Formula; Space group; Case; experimental value; Functional; Remark; Formation energy [eV per atom]
monoclinic NiCo₃Te₄; P2/m; -; -; LDA; doubtful: it includes the strain energy of another functional's geometry; -0.15
rhombohedral BiSbTe₃; R3m; -; -; r²SCAN+D3(BJ); doubtful: it includes the strain energy of another functional's geometry; 0.03
monoclinic ordered Ta₀.₅Nb₀.₅Al₃; C2/m; C2/m atomic arrangement with 83% mixed pairs; -; PBE; doubtful: it includes the strain energy of another functional's geometry; -0.38
tetragonal SnZrTe₄; P4̄m2; -; -; LDA; doubtful: it includes the strain energy of another functional's geometry; -0.31
orthorhombic ordered Ge₀.₅Sn₀.₅O; Cmc2₁; -; -; PBE; doubtful: it includes the strain energy of another functional's geometry; -1.03
orthorhombic AlGa₂In₃As₆; C222; -; -; PBE; doubtful: it includes the strain energy of another functional's geometry; -0.29
Pb3ZrTi2O9; P4mm; -; -; PBE; doubtful: it includes the strain energy of another functional's geometry; -2.32
hexagonal CrWTaC; P6̄m2; -; -; rSCAN; doubtful: it includes the strain energy of another functional's geometry; 0.12
orthorhombic LiBOTe; Pmm2; -; -; PBEsol; -; -0.73
orthorhombic Fe₇La₂Ba₄O₁₅; Cmmm; -; -; PBE+U; -; -2.38
tetragonal SnZrPb₂O₆; P4/mmm; -; -; SevenNet-0 (machine-learned potential); -; -1.91
NiAs-type SnAu; -; -; formation enthalpy -30.5 kJ/mol (at 273 K, by metal solution calorimetry); PBE; -; -0.19
rhombohedral LiSbBr₄; R3̄m; -; -; PET-MAD-S 1.6+D3(BJ) (machine-learned potential); -; -0.87
monoclinic Sn₄SSeTe₂; Pm; -; -; r2SCAN; -; -0.32
rhombohedral ZnK₂C₂O₆; R3̄m; -; -; PBEsol; -; -1.66
monoclinic V₂ZrHfO₈; Pm; -; -; PBEsol; -; -2.87
AlCu; R-3m; -; AlCu (C2/m): formation enthalpy -9.8 kcal/mol (298 K); LDA; doubtful: it includes the strain energy of another functional's geometry; -0.11
rock salt lanthanum monosulfide; -; -; formation enthalpy -109 kcal/mol (298 K); PBEsol; -; -2.25
rhombohedral FeNi; R3̄m; -; -; SCAN; doubtful: it includes the strain energy of another functional's geometry; -0.03
tetragonal silica (SiO₂); I4₁/amd; -; SiO2 (alpha, P3121): formation enthalpy -910.94 kJ/mol (298 K); PBE; -; -2.48
chalcopyrite MgSiN2; I-42d; -; -; PW91; -; -1.14
orthorhombic Cu₃SiTe; Pmmm; -; -; SCAN; doubtful: it includes the strain energy of another functional's geometry; 0.35
rhombohedral InAgAsI; R3m; -; -; LDA; -; -0.26
rhombohedral germanium telluride; -; -; formation enthalpy -7.8 kcal/mol (298 K); r2SCAN; -; -0.03